Computed values

Crystal; Space group; Case; Theory; Cell volume per atom [A^3/atom]; expt.
AlGeSe; P6_3mc; -; r²SCAN+rVV10; 24.2; -
SrFe2SiO5; P21/m; -; r²SCAN+U; 12.9; -
Zr3O; R-3m; -; PBEsol; 17.6; Zr3O (R-3c): volume 17.83 Å³/atom (diffraction)
HfMnNiZn2Ge4; Amm2; -; r2SCAN; 17.8; -
WFePt2; I4/mmm; -; r2SCAN; 14.4; -
BiSb; R3m; no spin; r²SCAN+rVV10; 33.2; -
Sc2MoN; P4/mmm; -; r2SCAN; 15.1; -
BaFe4O7; Pmmn; -; r²SCAN+U; 13.3; BaFe4O7 (P63/m): volume 13.27 Å³/atom (diffraction)
CsTaTe3; P6_3mc; -; HSEsol; 35.4; -
MnFe2TcO6; R3; -; r²SCAN+U; 10.6; -
CuHgO2; Imma; -; r²SCAN+rVV10; 14.2; -
hafnium disulfide; P6_3mc; -; r²SCAN+rVV10; 22.6; -
LaMg3As3; P6_3mc; -; r²SCAN+rVV10; 25.2; -
MnScThO5; Pc; -; r²SCAN+U; 12.2; -
Al2VO4; Pbcm; -; r²SCAN+U; 9.6; -
Co2PdTe2; I4/mmm; -; r2SCAN; 18.6; -
Sr2TiSiO6; P4/mmm; -; r2SCAN; 10.9; -
Zr2SiN4; I41/amd; -; r2SCAN; 11.8; -
CuGaGeP3; C2; -; r²SCAN+rVV10; 18.7; -
Rb2Sn2O3; R-3m; -; r2SCAN; 23.3; volume 23.07 Å³/atom (diffraction)
NaLa2Os3O11; Pn-3; -; r2SCAN; 12.2; -
CrNi2Ir; I4/mmm; -; r2SCAN; 12.0; -
YIn3O3; P3m1; -; r2SCAN; 17.9; -
Co2CuGe3; P6_3cm; -; r2SCAN; 13.7; -
TaVGe2; Cmcm; -; r2SCAN; 15.8; -
CaAl2TaS6; P2_1; -; r2SCAN; 22.6; -
Ba3WO6; Fm-3m; -; r2SCAN; 17.3; -
Mn3AlC; Pm-3m; -; PBEsol; 10.6; -
CuFeInO4; P2/m; -; r²SCAN+U; 11.7; -
YPtCrO5; P2_1/c; -; r²SCAN+U; 11.3; -
PdB; P2/m; -; r2SCAN; 11.3; -
Cu2InGaSe4; I-4; -; r2SCAN; 23.2; -